With r2SCAN, we obtain for fcc Cu an atomic volume of 12 A^3/atom. As measured, Cu (Fm-3m) has a volume of 11.81 Å³/atom (diffraction).

Calculations on orthorhombic CoTmO3 with PBE+U yield an atomic volume of 10 A^3/atom. In experiments on it, the volume is 10.13 Å³/atom (diffraction).

With LDA, we obtain for InAgSe2 (I41/amd) an atomic volume of 21 A^3/atom. Experiment gives InAgSe2 (I-42d) a volume of 27.27 Å³/atom (diffraction).

Calculations on Cu2NiCo2Ru3 (C222) with PET-OMat-S (machine-learned potential) yield an atomic volume of 12 A^3/atom.

With PW91, we obtain for B2 AuMg (Pm-3m) (under 5 GPa pressure) an atomic volume of 17 A^3/atom. In the lab, AuMg (Pm-3m) at ambient pressure shows a volume of 17.48 Å³/atom (diffraction).

Calculations on alpha-Sn (Fd-3m) with r2SCAN yield an atomic volume of 35 A^3/atom. Experiment gives it a volume of 34.19 Å³/atom (diffraction).

With PET-OMat-S (machine-learned potential), we obtain for Sn3C2Ge (P63mc) an atomic volume of 20 A^3/atom.

With PBEsol, we obtain for CuCoNb6 (Pm-3) an atomic volume of 16 A^3/atom.

With PBEsol, we obtain for Na2LiSc3S6 (P2/m) an atomic volume of 18 A^3/atom.

Calculations on Hg3Au (Pm-3n) with PBEsol yield an atomic volume of 21 A^3/atom.

Calculations on SnKPBr2 (P-6m2) with PW91 yield an atomic volume of 35 A^3/atom.

Calculations on Ag3Ba2ScO7 (Pmmm) (under 8 GPa pressure) with PBEsol yield an atomic volume of 14 A^3/atom.

Calculations on half-Heusler MgNiBi (F-43m) with r2SCAN yield an atomic volume of 20 A^3/atom.

Calculations on Cu2LiNaSe2 (Immm) (-2% equibiaxial strain in (001)) with PET-OMat-S+D3(BJ) (machine-learned potential) yield an atomic volume of 23 A^3/atom.

Calculations on AlPtMo6 (P-4m2) (-1.5% strain applied along the [100] axis) with PBEsol yield an atomic volume of 15 A^3/atom.

Calculations on Fe6La2Ba4O13 (Fmmm) with PBE+U yield an atomic volume of 16 A^3/atom.

Calculations on MgAl (R-3m) (+1% uniaxial strain along [1-100]) with PBE yield an atomic volume of 20 A^3/atom.

Calculations on AlGaNP (Pmm2) with PBE yield an atomic volume of 16 A^3/atom.

With PBEsol, we obtain for Zn3HgTe4 (P3m1) (-1.5% equibiaxial strain in (11-20)) an atomic volume of 29 A^3/atom.

With PBE+U, we obtain for Gd2HfRh5B2 (P4/mbm) an atomic volume of 15 A^3/atom.

With PBE, we obtain for cubic NbNaO3 an atomic volume of 13 A^3/atom. When it is measured, the volume is 12.24 Å³/atom (diffraction).

Calculations on VNbRu2N4 (Cm) (-1.2% equibiaxial strain in (001)) with r2SCAN yield an atomic volume of 10 A^3/atom.

With vdW-DF-cx, we obtain for CuSe (Fm-3m) an atomic volume of 17 A^3/atom. Experimentally, CuSe (P63/mmc) has a volume of 19.31 Å³/atom (diffraction).

Calculations on SrLi4Se2Br2 (P4/mmm) with SevenNet-0+D3(BJ) (machine-learned potential) yield an atomic volume of 24 A^3/atom.

Calculations on AlGaP2 (P3m1) with PBE yield an atomic volume of 21 A^3/atom.

With MACE-MPA-0 (machine-learned potential), we obtain for Ag3Mn2La (P6/mmm) an atomic volume of 21 A^3/atom.

With AM05, we obtain for LaCaNaI6 (P312) an atomic volume of 41 A^3/atom.

With r2SCAN, we obtain for groutite (HMnO2) (initial structure Pmc2_1) (remark: not the ground state) an atomic volume of 9 A^3/atom. When it is measured, the volume is 8.72 Å³/atom (diffraction).

With PBEsol, we obtain for KSbO3 (R-3) an atomic volume of 15 A^3/atom. In the lab, it shows a volume of 15.11 Å³/atom (diffraction).

Calculations on In2Te5 (I4/m) with PBEsol yield an atomic volume of 33 A^3/atom. When In2Te5 (C2/c) is measured, the volume is 35.19 Å³/atom (diffraction).

With PBE+U, we obtain for Ni3Li3SiO8 (P2/m) an atomic volume of 9 A^3/atom.

Calculations on SnSi2Ge3 (I-4m2) (-1.5% biaxial strain in the (001) plane) with PET-OMat-S (machine-learned potential) yield an atomic volume of 24 A^3/atom.